Simulation summary

## trigonal WMoS2Se2 (space group P3m1)
DFT-LDA results
calculated band gap: 0.66 eV
measured: WMoS2Se2 (alloy, P63/mmc): optical gap = 1.74 eV (nanostructure, UV-Vis absorbance)

## Si, sheet
HSE06 hybrid DFT results
calculated band gap: 0.00 eV

## PtSeTe, 2D sheet
DFT-LDA results
calculated band gap: 0.91 eV

## orthorhombic TaNbW2C2N2 (space group Pmm2), 3 + 3 superlattice
DFT (PBEsol) results
calculated band gap: 0.00 eV

## tetragonal Ba2ZrPbO6 (space group P4/mmm), 1 + 1 superlattice
DFT (PBE) results
calculated band gap: 0.28 eV

## orthorhombic TiVO4 (space group Pnc2)
SCAN results
calculated band gap: 0.00 eV

## monoclinic YScAlInN4 (space group Pm), 2 + 2 superlattice
DFT (PBE) results
calculated band gap: 1.38 eV

## MoS2, sheet, two layers, parallel, S over a hollow
HSE06 hybrid DFT results
calculated band gap: 1.80 eV